Calculated properties

Formula; Symmetry; System; observed; Functional; Volume [Å³/atom]
ottemannite tin sesquisulfide; -; -0.5% biaxial strain in the (001) plane; unstrained Sn2S3 (Pnma): volume = 23.28 Å³/atom (diffraction); LDA; 22.0
PtCd; P4/nmm; -; -; r2SCAN; 17.6
Ga6ScAlO12; R-3; -; -; r2SCAN; 10.0
La3YS6; P3m1; -1% biaxial strain in the (11-20) plane; -; GAM; 26.6
SnCGeSi5; Pmm2; -; -; GFN1-xTB (tight binding); 20.3
SrGeO2; Pmmn; -; -; PBEsol; 18.9
Sc3Ni2Zn; P4/mmm; -; -; BLYP; 17.1
HgZnTe2; I-42d; -; -; HSE06; 32.0
MgZn3S2Se2; R3m; +0.5% uniaxial strain along [0001]; -; BEEF-vdW; 23.0
InPbTe; R-3m; -; -; vdW-DF2; 44.1
Ba2CaB2O6; R-3m; -; Ba2CaB2O6 (C2/m): volume = 13.76 Å³/atom (diffraction); PBEsol; 13.6
HfZr2Ru3Fe3Si3; Imm2; -; -; TM; 13.7